First-principles data

Crystal  Symmetry  System  Method  Remark  Result  experimental value
Zr2SeS  Imma  -  vdW-DF3-opt1  -  formation energy -1.49 eV per atom  -
rhombohedral Sc4In3N7  R3m, no. 160  -3% [0001] uniaxial strain  BEEF-vdW  -  V/N 12.0 Å^3/atom  -
tetragonal LaYAl2  P4/mmm, no. 123  -  rMS-RPBEl  -  formation energy -0.40 eV per atom  -
tetragonal TiIrGa5  P4/mmm, no. 123  -  PET-OMat-S (machine-learned potential)  -  lowest optical phonon frequency at Γ (imaginary shown as negative) 89.47 cm⁻¹  -
Ta6Cr2FeCo3  Immm  -  r2SCAN  without LO-TO splitting  highest Γ-point phonon frequency 285 cm⁻¹  -
rhombohedral MgY2HfO6  R-3, no. 148  -  r2SCAN  -  formation energy -3.59 eV per atom  -
orthorhombic zinc metaborate  Cccm, no. 66  -  B3LYP  -  calculated minimum vertical band gap 5.422 eV  -
tetragonal Sc2RuPt  P4/mmm, no. 123  (100) biaxial strain, ε = +2%  SOGGA  without LO-TO splitting  highest Γ-point phonon frequency 322 cm⁻¹  -
tetragonal ZnTi2Mo  P4/mmm, no. 123  -  LDA  -  V/N 14.8 Å^3/atom  -
powellite (calcium molybdenum oxide)  -  -1.5% [110] uniaxial strain  HSE06  without LO-TO splitting  highest Γ-point phonon frequency 929 cm⁻¹  unstrained CaMoO4 (I41/a): highest zone-centre phonon = 879 cm⁻¹ (spontaneous Raman)
cubic ScRhCu4  F-43m, no. 216  -  PBEsol  -  room-temperature resistivity 25.1 uOhm cm  -
YScAs2O8  I-4m2  -  HISS  -  VRH shear modulus G 70.95 GPa; E_Hill 184.8 GPa; c11 270.5 GPa; c12 50.34 GPa; c13 107.7 GPa; c33 363.7 GPa  -
orthorhombic WSi5C6  C222, no. 21  -  HSE06  -  calculated VBM–CBM gap 0.00 eV  -
VPd2  Immm  -  r2SCAN+SOC  -  V/N 14.1 Å^3/atom  volume = 14.18 Å³/atom (diffraction)
Sb2O3  P21/c  -  LDA (VWN)  -  calculated VBM–CBM gap 2.34 eV  Sb2O3 (phase not stated): band gap = 4.2 eV
trigonal YZrAu2Ge2  P3m1, no. 156  -  PBEsol  -  D(E) averaged from about 0.2 eV below to about 0.2 eV above E_F 0.562 states/eV per atom; VRH shear modulus G 44.68 GPa; E_Hill 118.4 GPa; c11 203.3 GPa; c12 101.2 GPa; c13 91.36 GPa  -
tetragonal BeZn3Te4  I-42m, no. 121  (001) biaxial strain, ε = +2%  PBEsol  -  lowest optical phonon frequency at Γ (imaginary shown as negative) 60.63 cm⁻¹; one-third of the trace of the high-frequency dielectric tensor 8.680; long-wavelength refractive index n_∞ averaged over polarisation directions 2.946; birefringence n_∥ − n_⊥ relative to the optic axis -0.058  -
hexagonal RbInPH  P6_3mc, no. 186  -  PET-OMAD-S+D3(BJ) (machine-learned potential)  without LO-TO splitting  highest Γ-point phonon frequency 1532 cm⁻¹  -
MgCdTe2  P-4m2  -1.5% biaxial strain in the (001) plane  r2SCAN+D3(BJ)  -  strain energy per atom 1.991 meV per atom; mean biaxial stress (tension positive) -0.609 GPa  -
tetragonal Nb2Ru3In  P4/mmm, no. 123  -  r2SCAN+rVV10  -  formation energy -0.30 eV per atom  -
trigonal RbGeO6I  P312, no. 149  -  PBE0  -  calculated VBM–CBM gap 5.50 eV  -
BaSr3O4  Pm-3m  at 4 GPa  r2SCAN  -  calculated minimum vertical band gap 2.783 eV  -
orthorhombic ScPt2Ni  Cmmm, no. 65  -  MS-B86bl  -  magnetic moment per atom 0.16 μ_B/atom  -
monoclinic Sc2Ti4C3  C2/m, no. 12  in the Zr4Sc2C3 lattice  WC  -  D(E) averaged from about 0.2 eV below to about 0.2 eV above E_F 0.854 states/eV per atom  -